compound	symmetry	case	measured	functional	result
AuSc16Mo7O48	Fmmm	-	-	r2SCAN meta-GGA	volume per atom 12 Å3/atom
InSbTe3	R3m, #160	-	-	r2SCANh	calculated lowest direct bandgap 1.18 eV; bandgap calculated with spin–orbit coupling (SOC) 0.43 eV; density 6.18 g/cm³; energy above the lowest-energy combination of other phases 38 meV atom⁻¹
BaMg11	I4_1/amd, #141	(210) facet	-	r2SCAN meta-GGA	electron work function 3.5 eV
Ir2Ru	Immm, #71	(051) facet	-	r2SCAN meta-GGA	surface energy 2.9 J/m^2
LiSi2N3	Cmc21	-	-	the study of doping limits (r2SCAN+rVV10, against HSE06's band edges)	EC − EF at the n-type doping limit 1.71 eV; VBM-referenced Fermi energy at the hole-doping limit 0.78 eV; lesser of the p-type doping limit above EV and the n-type doping limit below EC 0.78 eV
Ac3AlSe6	Cmc21	-	-	r2SCAN+rVV10	total magnetic moment per atom 0.0 Bohr magnetons per atom
schafarzikite-type zinc antimonite	-	-	volume = 15.28 Å³/atom (diffraction)	r2SCAN meta-GGA	volume per atom 16 Å3/atom
C14 Co3Mo2Si	-	(0001) facet	-	the study of adsorption in BEEF-vdW (on RPBE's structures)	BEEF-vdW error estimate for E_ads(H) 0.09 eV; BEEF-vdW error estimate for E_ads(Cl) 0.16 eV; BEEF-vdW ensemble standard deviation of E_ads(H) − E_ads(Cl) 0.17 eV
AsN3Th3	R3m, #160	-	-	HSE06 with spin-orbit coupling where it matters, averaged at 300 K, over all directions	avg. mh* at the HSE06 level 0.63 m_e
Co3Sn2Ti2	R3m, #160	-	-	r2SCAN meta-GGA	density 7.98 g/cm³; energy above the lowest-energy combination of other phases 23 meV atom⁻¹; cohesion energy 4.64 eV atom⁻¹; density of states at the Fermi level 0.67 per eV per atom
O4SbSc	Cmmm, #65	face: (3 1 1)	-	r2SCAN+rVV10	area fraction of {311} facets in the Wulff shape 0.0 %
InSc	P4/mmm, #123	(101) facet	-	r2SCAN+rVV10	electron work function 4.1 eV